DFT results

Task: estimate the revPBE result for eulytine (bismuth orthosilicate) (remark: of the electrons alone, at long wavelengths).
Answer: index of refraction (n) 2.02 and birefringence 0.000
Experiment gives it a refractive index of 2.05 (at 589 nm).

Q: What does r2SCAN+U with independent particles and G0W0's gap, at 589 nm give for trinickel diborate (Pnnm) (geometry optimized at the r²SCAN+U level)?
A: The index of refraction (n) is 1.89 and the birefringence is 0.0372.

Q: What does PBEsol give for neodymium dititanate (P21) (remark: of the electrons alone, at long wavelengths)?
A: The index of refraction (n) is 2.37 and the birefringence is 0.115.

Q: What does RPBE give for 1:2 ordered perovskite barium magnesium tantalum oxide (remark: of the electrons alone, at long wavelengths)?
A: The index of refraction (n) is 2.12 and the birefringence is 0.0310.